Simulation summary

GLLB-SC predicts that monoclinic barium zirconate (space group P2_1/m, No. 11) (cell parameters taken from BaTiO3) has an effective mass of electrons of 0.64 m_e.
PBEsol+SOC predicts that V2Sn3Se10 (space group P-3m1) has a net spin moment of 0.15 μB per atom.
DFT-PBEsol gives Ta2MoOs (space group Fm-3m) (on the lattice of Ta2MoFe) a bulk modulus K of 366 GPa.
rev-vdW-DF2 gives orthorhombic La2Sc2HfZrPt4 (space group C222, No. 21) a DOS near EF (about ±0.2 eV) of 0.839 states/eV per atom.
DFT-r2SCAN predicts that Cd7S3SeTe3 (space group R3m) has a DOS near EF (about ±0.4 eV) of 0.180 states/eV per atom.
DFT (LDA) predicts that BSe (space group F-43m) has an atomic volume of 14.2 Å³ per atom.
r2SCAN+D3(BJ) predicts that monoclinic tantalum platinum sulfide TaPtS4 (space group P2/m, No. 10) has an average of the 3 shortest interatomic distances from the S site of 2.441 Å.
vdW-DF-C09 predicts that SrY2Cl8 (space group P4/mmm) has a C33 of 65.96 GPa, a C44 of 8.74 GPa, a Poisson's ratio νH in the Hill approximation of 0.321, a polycrystalline longitudinal elastic wave velocity vl of 4.569 km s⁻¹, a transverse sound velocity vt of the polycrystalline aggregate of 2.347 km s⁻¹ and a Debye temperature from elastic constants of 264.6 K.
DFT-PBEsol gives monoclinic intermetallic Ca5Au2 (space group C2/c, No. 15) an atomic volume of 30.6 Å³ per atom. In experiments on it, the volume is 31.50 Å³/atom (diffraction).
WC gives trigonal TlSnSbBr6 (space group P312, No. 149) a theoretical bandgap of 2.02 eV.
HISS gives cubic lithium scandium rhodium antimonide LiScRhSb (space group F-43m, No. 216) a theoretical bandgap of 1.21 eV.
GFN1-xTB (tight binding) predicts that orthorhombic GaB3N4 (space group Imm2, No. 44) (at 2 GPa) (remark: doubtful) has an orientationally averaged effective hole mass (harmonic average) of 1.582 m_e.
vdW-DF-C09 predicts that trigonal GePtS2Te2 (space group P-3m1, No. 164) has a heat of formation of -0.36 eV/atom.
DFT (LDA) gives trigonal intermetallic CoCuSn2 (space group P-3m1, No. 164) (remark: doubtful: it includes the strain energy of another functional's geometry) a heat of formation of -0.07 eV/atom.
PET-OMAD-S (machine-learned potential) predicts that tetragonal potassium thiogallate (space group I-42d, No. 122) (remark: without LO-TO splitting) has a highest-frequency Γ mode without LO–TO splitting of 366 1/cm.
DFT-PBEsol gives NiTi austenite (at 8 GPa) a DOS near EF (about ±0.2 eV) of 1.309 states/eV per atom and a Fermi-surface average of vF of 3.605 10⁵ m/s.
r2SCAN+D3(BJ) predicts that monoclinic ordered Hf0.5Ti0.5Se2 (space group Cm, No. 8) has a heat of formation of -1.41 eV/atom.
mBJ gives reidite (zirconium silicate) (space group I4_1/a, No. 88) (remark: doubtful) an effective mass of electrons of 5.57 m_e.
SOGGA gives monoclinic calcium cadmium arsenide Ca3Cd2As4 (space group C2/m, No. 12) a heat of formation of -0.76 eV/atom.
DFT (LDA) predicts that MnAgCuAl (space group F-43m) has a DOS near EF (about ±0.2 eV) of 0.348 states/eV per atom, a Fermi-surface average of vF of 7.447 10⁵ m/s, a DOS spin polarization near EF of -5.33 %, a highest spin magnetic moment among all atomic sites of 3.327 μB, a MAE per atom (> 0 for easy axis) of 0.000 meV per atom and a uniaxial magnetocrystalline anisotropy constant Ku (positive for easy axis) of 0.000 MJ/m³.
DFT-PBEsol gives orthorhombic intermetallic Pt2Ni (space group Immm, No. 71) (ferromagnetic configuration) a net spin moment of 0.41 μB per atom.
DFT-PBEsol gives hexagonal ordered ScP0.5Sb0.5 (space group P6_3/mmc, No. 194) a C33 of 134.4 GPa, a C44 of 74.94 GPa, a Poisson's ratio νH in the Hill approximation of 0.309, a polycrystalline longitudinal elastic wave velocity vl of 5.286 km s⁻¹, a transverse sound velocity vt of the polycrystalline aggregate of 2.780 km s⁻¹ and a Debye temperature from elastic constants of 335.1 K.
r2SCAN+D4 gives In4SiS3 (space group Pmmm) (remark: doubtful) a total energy with respect to the I4/mmm-ordered phase of 8.970 meV per atom.
DFT-PBEsol gives tetragonal intermetallic V8Cr (space group I4/mmm, No. 139) a C33 of 321.7 GPa, a C44 of 16.77 GPa, a Poisson's ratio νH in the Hill approximation of 0.415, a polycrystalline longitudinal elastic wave velocity vl of 6.170 km s⁻¹, a transverse sound velocity vt of the polycrystalline aggregate of 2.349 km s⁻¹ and a Debye temperature from elastic constants of 339.9 K.